DFT results

[GGA-PBEsol] Rb2AgNbS4 in Fddd, No. 70, (010) facet, thickness t = 13.5 Å: electron affinity (EA) = 3.16 eV
[r²SCAN] V6IrGa in Pm-3, Li substituting for Ga, 1 in 4: D(E) averaged from about 0.4 eV below to about 0.4 eV above E_F = 0.874 states/eV per atom
[r²SCAN] Ti10Ga6N in P-31m, No. 162, W-for-Ti substitution (WTi) (site 2 of 3), 1/20 substitution: ΔE_sub = 0.73 eV
[PET-OMat-S (machine-learned potential)] HfCo4Ge6 in I-42m, (001) surface, 12.8 Å film: surface formation energy = 1.19 J/m2
[HSE06] InGa5P4As2 in Cm, No. 8, Cd-for-Ga substitution (CdGa) (site 4 of 5), 1/15 substitution (remark: doubtful: it includes the strain energy of another functional's geometry): ΔE_sub = 1.60 eV
[LDA] KSO4 in P-1, No. 2, neutral K vacancy (VK), cell size N_atoms = 24: net magnetic moment of the simulation cell (spin only) = 1 μB, highest spin magnetic moment among all atomic sites = 0.276 μB
[HSE06] ScTiAl6 in P4/mmm, No. 123, Si-for-Al substitution (SiAl) (next to 8 Al, 2 Sc and 2 Ti), 1/24 substitution: ΔE_sub = 0.50 eV
[GGA-PBEsol] MgCu3Zn2 in P63/mmc, No. 194 (remark: without LO-TO splitting): ω_max(Γ) = 283 cm⁻¹
[r²SCAN] strontium tellurate (SrTeO4) in Pbcn, No. 60, (001) facet, thickness t = 7.6 Å: electron affinity (EA) = 4.08 eV
[rev-vdW-DF2] PuOI in P4/nmm, No. 129: volume per atom = 24.0 Å³ per atom; vs expt.: volume 24.97 Å³/atom (diffraction)
[r²SCAN] Hg3Zn2Te5 in Cm, neutral Hg vacancy (site 1 of 3), 30-atom cell: mean outward NN displacement Δr around the defect = -0.263 angstrom, displacement d_max of the most displaced host atom = 0.304 angstrom
[r²SCAN] Cd3HgZn2S6 in P3m1, P substituting for S (site 5 of 6), 1 in 18 (remark: doubtful: the moment doesn't fit the electron count, so bands are partly filled on this k-mesh): net magnetic moment of the simulation cell (spin only) = 0.527 μB, highest spin magnetic moment among all atomic sites = 0.090 μB
[HSE06] Ga2Al4AsSb5 in Pmm2, No. 25, neutral Li interstitial (Li_i), cell size N_atoms = 24: calculated largest energy gap near the Fermi level = 1.078 eV, calculated energy separation between the highest filled and lowest empty states = 0.000 eV
[PET-OMat-S (machine-learned potential)] Al7InP8 in P-3m1, No. 164: bulk modulus = 93 GPa
[rev-vdW-DF2] Ti4GaSn in P-6m2, (11-20) surface, 4.6 Å film: WF = 4.40 eV
[optB88-vdW] L12 MnPt3 in Pm-3m: D(E) averaged from about 0.4 eV below to about 0.4 eV above E_F = 0.866 states/eV per atom, spin polarization near E_F = 35.83 %, highest spin magnetic moment among all atomic sites = 3.683 μB; vs expt.: ordered moment 3.6 μB (Cu3Au type, for Mn, 77 K, atomically ordered)
[WC] V2Mo in I4/mmm (remark: doubtful: it includes the strain energy of another functional's geometry): formation enthalpy = -0.09 eV per atom
[r²SCAN] L12 AuCu3, (311) facet, thickness t = 4.5 Å: surface formation energy = 1.52 J/m2
[r²SCAN] Cd4ZnSSe4 in R3m, No. 160, (11-20) facet, thickness t = 6.3 Å: calculated minimum direct energy gap = 1.992 eV
[HSE06] Sr3Ag2Zn2P4 in P-3m1, No. 164: D(E) averaged from about 0.4 eV below to about 0.4 eV above E_F = 0.030 states/eV per atom
[GGA-PBEsol] TiAl8 in I4/mmm, No. 139: volume per atom = 16.1 Å³ per atom
[WC] TiVO4 in P212121, No. 19: D(E) averaged from about 0.4 eV below to about 0.4 eV above E_F = 0.300 states/eV per atom, spin polarization near E_F = 94.95 %, highest spin magnetic moment among all atomic sites = 0.971 μB
[r²SCAN] Zr2NbCN2 in I4/mmm, No. 139, (110) facet, thickness t = 9.0 Å: mean NN distance = 2.172 angstrom, separation of the film's two opposite outermost atomic planes = 6.926 angstrom, smallest interatomic separation = 2.039 angstrom
[GGA-PBEsol] PdCu4Sb in F-43m, No. 216: D(E) averaged from about 0.4 eV below to about 0.4 eV above E_F = 0.415 states/eV per atom